Computed values

[PBE+D3(BJ)] ordered W0.5Mo0.5O2 (P-6m2): theoretical energy band gap = 0.4 eV
[vdW-DF-cx] ordered Ga0.25In0.75N (P3m1): theoretical energy band gap = 0.0 eV
[r2SCAN+rVV10] WSSe (P-3m1), under biaxial strain of -2.4% in the (0001) plane: theoretical energy band gap = 0.9 eV [expt.: WSSe (P3m1): optical gap 1.9 eV (film, 1 layer, 0 K, photoluminescence)]
[PBE+D3(BJ)+SOC] Al2Ga4N5P (P3m1): theoretical energy band gap = 0.0 eV
[LDA (VWN)] PtSnTe4 (P2/m), under biaxial strain of -3% in the (010) plane: theoretical energy band gap = 0.0 eV
[GLLB-SC] YGe2SbTe5 (P3m1): theoretical energy band gap = 0.9 eV
[LAK] B2NP (P-3m1): theoretical energy band gap = 0.0 eV
[HSE06] SiGe5P8 (Pm): theoretical energy band gap = 0.2 eV
[HSE06] ordered SrZr0.5Ti0.5O3 (P4/mmm): theoretical energy band gap = 3.9 eV
[PBEsol] Ir2CoRuSi8 (P4mm): theoretical energy band gap = 0.0 eV
[LAK] SnWSe4 (P-6m2): theoretical energy band gap = 0.0 eV
[HSEsol] GdScO3 (gadolinium scandium oxide) (Pnma), under biaxial strain of +3% in the (001) plane: theoretical energy band gap = 5.9 eV